Q: What does r²SCAN give for BaV2F6 (P63/mcm)?
A: The largest atomic moment is 2.26 μB, the magnetisation is 0.00 T and the lead of parallel spins over the best other order is -27 meV per magnetic atom.

Q: What does GGA-PBE give for Rb3Ca2H6 (I4/mmm)?
A: The largest atomic moment is 0.06 μB, the magnetisation is 0.04 T, the size of the spin polarisation at Fermi level is 11 % and the lead of parallel spins over the best other order is 18 meV per magnetic atom.

Task: estimate the r2SCAN+U result for CoGeO3 (R-3).
Answer: largest atomic moment 2.58 μB, magnetisation 0.00 T and lead of parallel spins over the best other order -5 meV per magnetic atom
When CoGeO3 (C2/c) is measured, the ordered moment is 4.39 μB (single crystal, for Co, 3 K, single-crystal neutron diffraction).

Task: estimate the r2SCAN+U result for K2CuMnF6 (P4/mbm).
Answer: largest atomic moment 4.18 μB, magnetisation 0.33 T and lead of parallel spins over the best other order -67 meV per magnetic atom

Task: estimate the r2SCAN+rVV10 result for Tl2VO3 (I4mm).
Answer: largest atomic moment 0.66 μB, magnetisation 0.00 T and lead of parallel spins over the best other order -7.3 meV per magnetic atom

Q: What does r²SCAN give for Eu6Sn2NF (Fm-3m)?
A: The largest atomic moment is 6.66 μB, the magnetisation is 1.89 T, the size of the spin polarisation at Fermi level is 98 % and the lead of parallel spins over the best other order is 16 meV per magnetic atom.

Q: What does r²SCAN give for ThUSb2S2 (P4/nmm) (remark: the magnetic order is undecided)?
A: The largest atomic moment is 2.60 μB, the magnetisation is 0.22 T, the size of the spin polarisation at Fermi level is 23 % and the lead of parallel spins over the best other order is 1 meV per magnetic atom.

Q: What does r²SCAN give for Sc4CoGe (P4/mcc)?
A: The largest atomic moment is 0.78 μB, the magnetisation is 0.00 T, the size of the spin polarisation at Fermi level is 0.0 % and the lead of parallel spins over the best other order is -43 meV per magnetic atom.

Task: estimate the r2SCAN+rVV10 result for Ni2TiS3 (P-3m1) (remark: the magnetic order is undecided).
Answer: largest atomic moment 0.26 μB, magnetisation 0.00 T, size of the spin polarisation at Fermi level 0.0 % and lead of parallel spins over the best other order -2 meV per magnetic atom

Task: estimate the r2SCAN+U+rVV10 result for VReCl6 (P-31m).
Answer: largest atomic moment 2.23 μB, magnetisation 0.00 T and lead of parallel spins over the best other order -147 meV per magnetic atom

Q: What does r2SCAN+U give for 1T-VI2 (remark: the magnetic order is undecided)?
A: The largest atomic moment is 2.73 μB, the magnetisation is 0.33 T and the lead of parallel spins over the best other order is 0.0 meV per magnetic atom.

Task: estimate the r2SCAN+U result for Ni7Ga2O10 (P-3m1) (remark: the magnetic order is undecided).
Answer: largest atomic moment 1.68 μB, magnetisation 0.12 T and lead of parallel spins over the best other order -90 meV per magnetic atom